Within DFT (r2SCAN), the Rb-Hg compound RbHg2 in Fd-3m is found to have a volume per atom of 33 Å3/atom.

Within DFT (r2SCAN), titanium rhodium boride (TiRh6B3) in P6_3mc is found to have a volume per atom of 12 Å3/atom.

Within DFT (r2SCAN), Sc3Fe8Al in P3m1 is found to have a volume per atom of 14 Å3/atom.

Within DFT (PBE), ordered In0.5Al0.5F2 in C2 is found to have a volume per atom of 23 Å3/atom.

CrFe2Ge2Sb in Amm2 was studied in DFT (r2SCAN), where its volume per atom equals 16 Å3/atom.

lithium chromium oxide (Li3Cr2O5) in P1 was studied in r2SCAN+U, where its volume per atom equals 8 Å3/atom.

the Co-Pd-Cu compound Co2Pd2Cu in P4_12_12 was studied in DFT (r2SCAN), where its volume per atom equals 13 Å3/atom.

Within DFT (PBE), MoO2Cl2 (molybdenum dichloride dioxide) in Fmm2 is found to have a volume per atom of 24 Å3/atom.

cesium mercury palladium fluoride (Cs2HgPdF6) in P4/mmm was studied in DFT (r2SCAN), where its volume per atom equals 18 Å3/atom.

Within DFT (PBE), magnesium iron germanide (MgFe4Ge2) in P4_2/mnm is found to have a volume per atom of 14 Å3/atom.

Ag2S4O13 in C2 was studied in r2SCAN+rVV10, where its volume per atom equals 14 Å3/atom.

Li2NiO2 in Immm was studied in r2SCAN+rVV10, where its volume per atom equals 9 Å3/atom. Measurements on it find a volume of 9.39 Å³/atom (diffraction).

lithium zirconium antimonide (LiZr3Sb5) in P6_3/mcm was studied in DFT (r2SCAN), where its volume per atom equals 23 Å3/atom.

Within optB86b-vdW, OH2Br2Cl2 in Cm is found to have a volume per atom of 21 Å3/atom.

strontium magnesium selenide (SrMgSe2) in R-3m was studied in r2SCANh, where its volume per atom equals 25 Å3/atom.

maslovite (BiPtTe) was studied in DFT (r2SCAN), where its volume per atom equals 25 Å3/atom.

LuAsTe in P4/nmm was studied in DFT (r2SCAN), where its volume per atom equals 24 Å3/atom.

(NHS4Cl2)(Cl2) in P1 was studied in r2SCAN+D4, where its volume per atom equals 25 Å3/atom.

Within DFT (r2SCAN), the Sc-Ir compound Sc2Ir in I4/mcm is found to have a volume per atom of 20 Å3/atom.

Within DFT (r2SCAN), Ti5W3B4N4 in Amm2 is found to have a volume per atom of 10 Å3/atom.

Within r2SCAN+rVV10, K2MgSiS4 in I-42m is found to have a volume per atom of 23 Å3/atom.

Within DFT (PBE), MgMo2O7 (magnesium dimolybdate) in P4_2/m is found to have a volume per atom of 36 Å3/atom. In the lab, MgMo2O7 (P21/c) shows a volume of 15.68 Å³/atom (diffraction).

Within DFT (PBE), Re2O3 (rhenium(III) oxide) in R-3c is found to have a volume per atom of 11 Å3/atom.

BaC2O5 (barium pyrocarbonate) in C2/c was studied in DFT (r2SCAN), where its volume per atom equals 15 Å3/atom.

Within DFT (PBE), orthorhombic perovskite scandium aluminate is found to have a volume per atom of 10 Å3/atom. As measured, it has a volume of 9.30 Å³/atom (293 K, diffraction).

Within DFT (PBE), tetragonal Zr2Cu is found to have a volume per atom of 19 Å3/atom. Measurements on it find a volume of 19.33 Å³/atom (diffraction).

Fe2GeSe4 in P-42m was studied in DFT (r2SCAN), where its volume per atom equals 24 Å3/atom.

Within DFT (PBE), iridium tin bismuth bromide (IrSnBi3Br2) in C2/m is found to have a volume per atom of 36 Å3/atom.

uranium hafnium nitride (UHf3N4) in I4/mmm was studied in DFT (r2SCAN), where its volume per atom equals 12 Å3/atom.

Within DFT (r2SCAN), the Gd-Ni-Ru-Ga compound Gd4Ni3Ru3Ga2 in R-3m is found to have a volume per atom of 17 Å3/atom.

thallium lead tin selenide (Tl2PbSnSe4) in C2 was studied in r2SCAN+rVV10, where its volume per atom equals 29 Å3/atom.

Within DFT (PBE), yttrium iridium beryllium boride (YIr2BeB) in Fdd2 is found to have a volume per atom of 15 Å3/atom.